crystal, symmetry, case, functional, remark, result, lab value
TaSiAs, "P4/nmm, No. 129", -, DFT-PBEsol, -, a 3.480 Å; c lattice constant 7.853 Å; mass density 9.918 g/cm³; average nearest-neighbor distance ⟨dNN⟩ 2.596 Å; shortest interatomic distance 2.461 Å, "a = 3.499, c = 7.857 Å (diffraction)"
Pd2GeSi, Pmn21, "(100) surface, 3.5 Å film", DFT-PBE, -, surface energy 1.01 J m-2, -
Al₂PAs, "R3m, No. 160", -, DFT-PBEsol, -, a 3.945 Å; c lattice constant 19.33 Å, -
C, "Fd3̄m, No. 227", "(111) surface plane, film thickness: 8.2 Å, termination: H", PBE+D2, -, E_vac − E_CBM 0.85 eV, -
BiSbSeTe2, Cm, -, PBE+D3(BJ), -, theoretical gap between the highest occupied and lowest unoccupied levels 0.104 eV, -
AuCuAl₂, "P2₁/m, No. 11", "(001) surface plane, 6.3 Å thick layer", DFT-PBEsol, doubtful, electronic DOS in a window of about ±0.2 eV centered on the Fermi energy 0.383 states/eV per atom, -
tetragonal LaOBiS₂, -, "2D form, 2L", PBE+D3(BJ), -, E_vac − E_CBM 4.50 eV, -
CaMgF₄, "Pmmn, No. 59", -, DFT-PBE, -, formation energy -3.66 eV per atom, -
SnS, "Pnma, No. 62", "(110) surface plane, 7.5 Å thick layer", WC, -, ionization energy 5.11 eV, "SnS (Pnma): ionisation energy = 4.71 eV (single crystal, 300 K, XPS)"
NbSe₂, "P6₃/mmc, No. 194", "2D form, 4L", SCAN, -, work function 5.71 eV, NbSe2 (P63/mmc): work function = 5.9 eV
CrTiCN, "P4/mmm, No. 123", "(110) surface plane, 8.3 Å thick layer", DFT (LDA), doubtful, electronic DOS in a window of about ±0.2 eV centered on the Fermi energy 0.750 states/eV per atom, -
Zr2NbCN2, Imm2, "(010) surface, 4.5 Å film", PET-MAD-S 1.6 (machine-learned potential), -, surface energy 1.61 J m-2, -
Cd₄MgHg₃S₄Se₄, "P3m1, No. 156", -, DFT-PBE, doubtful: it includes the strain energy of another functional's geometry, formation energy -0.52 eV per atom, -
Cs₂MnTe₂, "C2/c, No. 15", "rubidium-on-cesium substitution, 1 of 12 replaced", HSEsol, -, theoretical widest DOS gap near the Fermi level EF 2.917 eV; theoretical gap between the highest occupied and lowest unoccupied levels 2.917 eV; total spin magnetic moment of the cell 0.000 Bohr magnetons; maximum site-projected spin moment 4.419 Bohr magnetons, -
AgAl, "P6̄m2, No. 187", "neutral missing aluminum atom, 36-atom cell, Al-rich growth conditions", DFT-PBEsol, doubtful: it includes the strain energy of another functional's geometry, E_f 0.21 eV, -
HfTiMo₂Si₄, "Pmm2, No. 25", "germanium-on-silicon substitution (next to 2 Hf, 3 Mo, 6 Si and 1 Ti), x_Ge = 6.25%", DFT-PBE, -, a 3.038 Å; cell parameter along the b axis 7.898 Å; c lattice constant 5.268 Å; average nearest-neighbor distance at the 12-coordinate dopant site 2.871 Å; relative change in volume per atom 0.507 %, -
Fe2TeO6, P42/mnm, "neutral O vacancy (site 1 of 2), 36-atom cell", DFT-r2SCAN, not the ground state, electronic DOS in a window of about ±0.4 eV centered on the Fermi energy 0.216 states/eV per atom; spin polarization near EF 7.60 %; total spin magnetic moment of the cell 38.23 Bohr magnetons; maximum site-projected spin moment 3.903 Bohr magnetons, -
InSbSe₃, -, 2D form, DFT-HSE06, -, theoretical energy band gap 1.23 eV, -
rock-salt BaO, "Fm3̄m, No. 225", "(110) surface plane, 7.8 Å thick layer", rigid-ion Morse (force field), -, surface energy 1.00 J m-2, -
ZrSiS, "P4/nmm, No. 129", at a (001) biaxial strain of -2.4%, DFT-PBEsol, -, a 3.438 Å; c lattice constant 8.164 Å, "unstrained ZrSiS (tetragonal, P4/nmm): a = 3.55 Å"
PdNiSi₂, "Pmc2₁, No. 26", "(010) surface plane, 5.8 Å thick layer", PET-OMat-S (machine-learned potential), -, surface energy 1.54 J m-2, -
CoFe, -, "(001) surface slab, parent-cubic {110} orientation, with a thickness of about 8 Å", AM05, -, net spin moment 2.18 μB/atom, -
Ba₃SrF₄I₄, "I4mm, No. 107", -, DFT-PBE, -, theoretical energy band gap 4.19 eV, -
SiNb₂N₃, "P3̄m1, No. 164", "(101̄0) surface plane, 9.9 Å thick layer", DFT-PBE, -, work function 3.92 eV, -